Computed values

F$_2$Mn$_2$OSe$_2$Sr$_2$ (I4/mmm, #139) / r²SCAN / density 5.11 g/cm³ / energy above competing phases -9 meV/atom / cohesive energy 4.77 eV/atom
AlNO$_{12}$Si$_3$Ti$_3$ (R3, #146) / r²SCAN (remark: without LO-TO splitting) / top optical phonon 983 cm⁻¹
Cd$_2$Ni$_3$O$_8$ (C2/m, #12) / r²SCAN+U+rVV10 / calculated band gap 0.91 eV
Mo2Co (I4/mcm) / r²SCAN / largest atomic moment 0.77 μB / magnetisation 0.00 T / size of the spin polarisation at Fermi level 0.00 % / lead of parallel spins over the best other order -12 meV per magnetic atom
MnO$_3$Si (P2$_1$/c, #14) / r²SCAN+U / energy of formation -2.71 eV per atom [experimental value: MnO3Si (rhodonite, P-1): formation enthalpy -1319.3 kJ/mol (298.15 K)]
HgSb$_3$Zn$_2$ (Pbca, #61) / HSE06 / calculated band gap 0.36 eV
Cs$_2$SnTe$_3$ (P2$_1$/c, #14) / r²SCAN+rVV10 / energy of formation -0.87 eV per atom
LaAuSn (F-43m), temperature: 300 / HSE06 / lattice thermal conductivity in its best direction at 300 K by the Boltzmann equation in HSE06 3.06 W/(m K) / mean lattice thermal conductivity with one isotope of each element at 300 K by the Boltzmann equation in HSE06 3.08 W/(m K) / share of the heat-carrying phonons' scattering that is by four-phonon collisions in HSE06 at 300 K 10 % / free path beyond which half of the heat is carried at 300 K by the Boltzmann equation in HSE06 78.1 nm / lattice thermal conductivity along a at 300 K by the Boltzmann equation in HSE06 3.06 W/(m K) / lattice thermal conductivity along b at 300 K by the Boltzmann equation in HSE06 3.06 W/(m K)
Co$_2$MgMnO$_6$ (R3, #146) / r²SCAN+U / density 5.37 g/cm³
Si(CN2)2 (Pn-3m) / rev-vdW-DF2 / volume 21.3 Å³ per atom
SnPo (Fm-3m), (311) surface / r²SCAN+rVV10 / surface energy 0.39 J/m²
Ti3Fe2Ga (Fd-3m) / a learned potential, at 300 K with vibrations, on a structure that the potential relaxed and DFT didn't / volume at 300 K with vibrations by a learned potential 14.43 Å³ per atom
AlFeNbRu(111) slab (P4/nmm, #129), no spin / r²SCAN / work function 4.15 eV
Au$_2$In$_3$K (P6/mmm, #191) / GGA-PBEsol / bulk modulus 48 GPa
O$_2$Ru(100) slab (Pa-3, #205) / r²SCAN / work function 5.20 eV [experimental value: O2Ru (P42/mnm): work function 5.1 eV]
ilmenite-type MnNiO$_3$ (R-3, #148) / r²SCAN+U, quasi-harmonic to first order / mean linear thermal expansion at 300 K by r2SCAN+U 6.9 10⁻⁶/K / mean linear thermal expansion from 300 to 1000 K by r2SCAN+U 8.7 10⁻⁶/K / mean Grüneisen parameter at 300 K by r2SCAN+U 1.32 / thermal pressure coefficient at 300 K by r2SCAN+U 4.12 MPa/K
Hg2NbSbO6 (C2) / r²SCAN with independent particles and HSE06's gap, at long wavelengths / long-wave birefringence by independent particles 0.309 / long-wave refractive index by independent particles 2.06
LaSnBi (Cmcm) / r²SCAN / bulk modulus 54 GPa
As$_2$CaO$_8$Zr (I-4m2, #119) / Boltzmann equation in the hybrid HSE06 / share of the lattice thermal conductivity that is tunnelling between modes at 300 K by the Boltzmann equation in HSE06 4.38 % / ratio of the best direction's lattice thermal conductivity to the worst's at 300 K by the Boltzmann equation in HSE06 1.49 / lattice thermal conductivity in its worst direction at 300 K by the Boltzmann equation in HSE06 7.24 W/(m K) / mean width of the phonons, as a share of their frequency, at 300 K by the Boltzmann equation in HSE06 1.57 % / mean lattice thermal conductivity in HSE06 at 300 K 8.42 W/(m K)
NaCoAs (P4/nmm) / r²SCAN / volume 17.4 Å³ per atom
CuMnSb (F-43m, #216) / r²SCAN / calculated band gap 0.00 eV [experimental value: band gap 0 eV (a metal, no gap)]
Ag$_3$Au$_4$Pd$_5$ (Pmm2, #25) / the Boltzmann equation for a metal (r²SCAN, scaled by Ziman's formula, with PBEsol's spin-orbit correction) / phonon-limited resistivity at 77 K by Ziman's formula in r2SCAN, with any correction for spin-orbit coupling 0.78 μΩ cm
C$_5$Ta$_6$(01-18) slab (R-3m, #166) / r²SCAN+D4 / surface energy 2.55 J/m²
AgCuO$_2$ (I4$_1$/a, #88) / r²SCANh / calculated band gap 0.82 eV